Calculated properties

Formula & Space group & System & expt. & Functional & Remark & Result \\
\hline
ordered PbS₀.₅Se₀.₅ & No. 123 & 4 GPa & - & DFT (r2SCAN) & - & volume 26 Å³/atom \\
As1 Li1 Mg1 & No. 129 & lattice fixed to that of LiMgSb & - & DFT (PBEsol) & - & Hill shear modulus 9.56 GPa; aggregate Young's modulus Y (VRH) 24.61 GPa; elastic modulus C11 54.25 GPa; elastic modulus C12 -3.06 GPa; elastic modulus C13 3.54 GPa; elastic modulus C33 57.19 GPa \\
Al3 As1 P1 Sb1 & No. 8 & (001) plane strained biaxially by +4.5%, remaining dimensions unchanged & - & DFT (PBEsol) & - & min. optical phonon freq. at Γ (imag. as negative) 82.51 cm^-1 \\
ordered LiMg₀.₅Hg₀.₅ & No. 225 & - & - & DFT (PBE) & - & mass density 5.508 g/cc; average nearest-neighbor distance 2.859 Å; a 6.603 Å; mean distance between the mercury site and the 8 closest atoms 2.859 Å \\
As1 Br1 Cu1 Mg1 & No. 123 & - & - & DFT-LDA & - & volume 19 Å³/atom \\
Ge2 Hf1 N8 Si3 & No. 8 & - & - & HSE06@PBE & - & calculated direct band gap 2.867 eV \\
Ge1 Te2 Zn1 & No. 123 & lattice fixed to that of ZnCdTe₂ & - & DFT (PBEsol) & - & calculated bandgap energy 0.0 eV \\
Ge1 Ni1 Pt1 Si1 & No. 6 & - & - & DFT (PBE) & - & volume 15 Å³/atom \\
HfZrS4 & P-3m1 & at 4 GPa & - & DFT-LDA & - & volume 19 Å³/atom \\
ordered Zn₂Sn₀.₅Si₀.₅O₄ & No. 82 & -0.5% (110) biaxial strain & - & DFT (PBEsol) & - & min. optical phonon freq. at Γ (imag. as negative) 76.97 cm^-1 \\
O6 Sn5 Zn1 & No. 99 & - & - & HSE06@PBE & - & calculated direct band gap 2.182 eV \\
Al3GaP4 & Cm & +3.6% uniaxial strain along [010], other dimensions held & - & HSE06@PBE & - & calculated direct band gap 2.183 eV \\
Be3CdS3Se & R3m & - & - & PBE+D3 & - & hole conductivity effective mass (directional harmonic mean) 0.473 mₑ \\
cubic perovskite PbTiO₃ & - & starting symmetry: Pmmm & - & DFT (PBEsol) & doubtful: it includes the strain energy of another functional's geometry & relative energy vs. the P4mm polymorph 12.45 meV atom⁻¹ \\
ZnGeO2 & Cmc21 & - & - & DFT-LDA & - & E_form -1.4 eV/atom \\
Al2 Mg3 O6 & No. 160 & - & - & DFT (PBEsol) & - & bulk modulus K 161 GPa \\
K2 Te1 & No. 225 & - & - & WC & - & calculated direct band gap 2.461 eV \\
Au7 Pd2 Sn3 & No. 156 & - & - & PET-OMat-S (machine-learned potential) & - & min. optical phonon freq. at Γ (imag. as negative) 15.75 cm^-1 \\
N7 Ti3 Zr4 & No. 12 & (001) plane strained biaxially by +2%, remaining dimensions unchanged & - & DFT (PBEsol) & - & DOS within ~0.4 eV of EF 0.391 states/eV per atom; strain energy per atom 16.08 meV atom⁻¹; average of the two in-plane principal stresses (tension taken as positive) 11.63 GPa \\
ordered ScInSe₀.₅S₁.₅Te & - & two-dimensional (2D) nanosheet & - & DFT-LDA & doubtful & ionization potential (IP) 5.7 eV \\
FeNiSbI & P3m1 & - & - & DFT (r2SCAN) & - & calculated bandgap energy 0.0 eV \\
Cs2 F7 K1 Mn1 & No. 127 & - & - & PBE+U & - & maximum spin magnetic moment on a single atom 2.970 μB \\
Co2NiFe & I4/mmm & - & - & PET-OMat-S (machine-learned potential) & without LO-TO splitting & highest optical phonon frequency at Γ 263 cm^-1 \\
cubic AlF₃ & - & -3% (001) biaxial strain & unstrained AlF3 (R-3c): volume = 10.92 Å³/atom (diffraction) & PET-MAD-S 1.6 (machine-learned potential) & - & volume 11 Å³/atom \\